DFT results

a hydrogen-like model (on r2SCAN's band mass) gives Al<sub>Ge</sub> in tetragonal CdGe<sub>2</sub>P<sub>4</sub>Zn (I-4) (remark: a hydrogen-like estimate) an acceptor energy level E<sub>A</sub> measured from the top of the valence band of 0.03 eV and a depth of the defect's deepest level from the nearer band edge of 0.03 eV.
r²SCAN predicts that SrHf4N6 (C2/m) has an average volume per atom of 13.8 A^3/atom.
r2SCAN+rVV10 predicts that Ga3BN4 (Cm) has an average electron effective mass of 0.29 m_e.
r2SCAN+rVV10 predicts that Gd3TlO (Pm-3m) has a density ρ of 10.33 g/cm3, an energy above the lowest-energy combination of other phases of -5 meV/atom, an atomisation energy per atom of 5.13 eV per atom and a DOS at the Fermi level of 0.40 per eV per atom.
r2SCAN+rVV10 gives monoclinic BiP<sub>2</sub>S<sub>6</sub>Tl (P2<sub>1</sub>) a shear modulus μ of 13 GPa and an E-modulus of 34 GPa.
HSE06 predicts that GaSiO3 (P-31m) has a calculated minimum direct band gap of 5.49 eV.
r²SCAN predicts that orthorhombic HNi<sub>10</sub>Pr<sub>2</sub> (Cmm2) (treated as non-magnetic) has a density ρ of 8.58 g/cm3 and a DOS at the Fermi level of 1.22 per eV per atom.
r²SCAN gives monoclinic Au<sub>2</sub>HgS<sub>2</sub>Se<sub>2</sub>Si (C2) a density ρ of 6.80 g/cm3, an energy above the lowest-energy combination of other phases of 107 meV/atom and an atomisation energy per atom of 3.13 eV per atom.
r²SCAN gives CuInS<sub>4</sub>Sn thiospinel (Imma) an average volume per atom of 20.8 A^3/atom.
r2SCAN+rVV10 gives rhombohedral Ca<sub>2</sub>IP (R-3m) a bulk modulus K of 38 GPa.
HSE06 predicts that Cu2GeTeS2 (Imm2) has an E<sub>form</sub> of -0.35 eV per atom.
r2SCANh gives ZrCuSiAs-type AsLaMnO a calculated minimum direct band gap of 1.85 eV, a density ρ of 6.07 g/cm3 and an energy above the lowest-energy combination of other phases of -185 meV/atom. Experimentally, it has a band gap of 1.07 eV (tetragonal, ceramic, DC resistivity).
r2SCAN+rVV10 gives orthorhombic BaLu<sub>2</sub>O<sub>4</sub> (Pnma) a density ρ of 8.92 g/cm3, an energy above the lowest-energy combination of other phases of -9 meV/atom and an atomisation energy per atom of 6.91 eV per atom.
r²SCAN predicts that the (100) surface of L12 Cu3Al (Pm-3m) has a surface energy σ of 1.77 J/m².
HSE06 gives MgSb4Se7 (P-3m1) a calculated VBM–CBM gap of 0.50 eV.
r2SCAN+rVV10 gives triclinic As<sub>2</sub>FeKO<sub>7</sub> (P-1) a shear modulus μ of 31 GPa and an E-modulus of 76 GPa.
r2SCAN+rVV10 predicts that monoclinic GaTe<sub>2</sub>Y<sub>3</sub> (C2/m) has an average volume per atom of 28.2 A^3/atom.
r2SCAN+rVV10 gives monoclinic Ag<sub>2</sub>S<sub>3</sub>SeSnZn (Cm) an E<sub>form</sub> of -0.45 eV per atom.
r2SCAN+rVV10 with independent particles and HSE06's gap, where absorption reaches 1 per μm gives wurtz-stannite Cu<sub>2</sub>MgSe<sub>4</sub>Si (gap: HSE06, wavelength: 589, thickness: 500) an absorption onset (α = 1 μm⁻¹) of 2.35 eV.
RPBE predicts that the rhombohedral GeSc<sub>2</sub>Se(10-14) surface (R-3m) (remark: on (10−14), O next to Sc, H to Ge and Sc) has an activation barrier E<sub>a</sub> for dissociating gaseous H<sub>2</sub>O on the surface, calculated with the RPBE functional of 0.01 eV, a RPBE energy barrier for H<sub>2</sub>O dissociation from the molecularly adsorbed state of 0.60 eV, a transition-state energy E<sub>TS</sub> for dissociative adsorption of H<sub>2</sub>O with the RPBE functional of 0.01 eV and a RPBE energy of H<sub>2</sub>O fragments coadsorbed on neighboring sites of -0.65 eV.
r²SCAN predicts that monoclinic CaLi<sub>9</sub>Mg<sub>3</sub> (C2/m) has a net spin moment of 0.00 μB per atom.
r2SCAN+U gives tetragonal FeO<sub>4</sub>Sb (I4<sub>1</sub>md) a density ρ of 6.03 g/cm3 and an energy above the lowest-energy combination of other phases of -80 meV/atom. As measured, FeO4Sb (rutile, P42/mnm) has a density of 6 g/cm³ (powder).
r²SCAN gives the tetragonal AuBe<sub>2</sub>Ti<sub>2</sub>(111) surface (P4/mbm) a surface energy σ of 2.41 J/m².
r2SCAN+rVV10 predicts that Cs8K8AgPb15Cl48 (P1) has an E<sub>form</sub> of -1.76 eV per atom.